DFT results

PET-MAD-S 1.6 (machine-learned potential) run on NbMoCSi (R3m), (11-20) plane strained biaxially by -3.6%, remaining dimensions unchanged finished: energy relative to the unstrained cell = 59.80 meV/atom, mean in-plane stress, positive in tension = -21.03 GPa
DFT (r2SCAN) run on Ag3In3Bi2 (Pm), (001) in-plane biaxial strain of +1% finished: longest distance from Ag to its first shell of neighbours = 3.408 Å, strain normal to the (001) plane = -1.573 %
WC run on rock-salt CuO finished: density of states within about 0.4 eV of the Fermi level = 0.719 states/eV per atom
DFT (PBEsol) run on HgF2 (Fm-3m), external pressure of 10 GPa finished: volume = 13 Å³/atom; vs measured: HgF2 (Fm-3m) at ambient pressure: volume 14.17 Å³/atom (diffraction)
SevenNet-0+D3(BJ) (machine-learned potential) run on BiGaO3 (R-3) (remark: doubtful: it relaxed to a cell whose proportions differ from the given one's by over 8%) finished: formation energy = -1.6 eV/atom
DFT (r2SCAN) run on BaHfZn2 (P4/mmm) finished: bulk modulus = 56 GPa
revPBE run on InBPAs (R3m) finished: formation energy = 0.1 eV/atom
DFT (PBEsol) run on SrZrZn4Sb4 (P2/m), (001) plane strained biaxially by +3%, remaining dimensions unchanged finished: density of states within about 0.2 eV of the Fermi level = 0.510 states/eV per atom
PBE+D3(BJ) run on nantokite (CuCl) finished: energy relative to the I41/amd structure = -11.32 meV/atom
HSE06@PBE run on ordered Zn0.5Hg0.5S0.5Se0.5 (R3m), +2% [11-20] uniaxial strain finished: theoretical band gap = 1.2 eV
optB86b-vdW run on ScNbSe4 (P-6m2), (0001) in-plane biaxial strain of -2.4% finished: theoretical band gap = 0.0 eV
DFT (r2SCAN) run on W2AgPt (Pmm2), using the W2CoPt cell parameters finished: density of states within about 0.2 eV of the Fermi level = 0.419 states/eV per atom, mean Fermi velocity = 4.755 10⁵ m/s
PBEsol+U run on CaCoF4 (Cmmm) finished: net magnetic moment = 0.5 μB/atom
DFT (PBEsol) run on SrCaGaTaO6 (I-4) finished: formation energy = -2.9 eV/atom
DFT (PBE) run on RuIr3O8 (R-3), (0001) in-plane biaxial strain of -2.4% (remark: doubtful) finished: density of states within about 0.4 eV of the Fermi level = 0.583 states/eV per atom
PBE+D3(BJ) run on Hf3Te4 (R-3m), (0001) in-plane biaxial strain of -0.75% finished: strain normal to the (0001) plane = 0.353 %
DFT (PBE) run on cubic CsPbBr3 (Pm-3m) finished: volume = 43 Å³/atom; vs measured: volume 40.45 Å³/atom (diffraction)
DFT (PBEsol) run on tetragonal CrB (I41/amd) finished: volume = 8 Å³/atom; vs measured: CrB (Cmcm): volume 8.50 Å³/atom (diffraction)
DFT (PBEsol) run on CoNiCuIn (F-43m), using the CoNiCuAl cell parameters finished: mean Fermi velocity = 2.755 10⁵ m/s, largest spin moment on one atom = 0.000 μB
DFT (PBEsol) run on WOS (Cmmm), +1% [100] uniaxial strain finished: volume = 14 Å³/atom
DFT (PBE) run on SnGe4Si (P3m1) finished: lowest optical phonon at the zone centre (negative if imaginary) = 46.03 cm⁻¹
DFT (PBE) run on TaV3C4 (P-6m2) finished: formation energy = -0.4 eV/atom
PBE+D3 run on In2AlN2Sb (Imm2) finished: volume = 19 Å³/atom
hybrid DFT (HSE06) run on Nb3VO8 (Cmmm), +2.4% [001] uniaxial strain finished: largest spin moment on one atom = 2.403 μB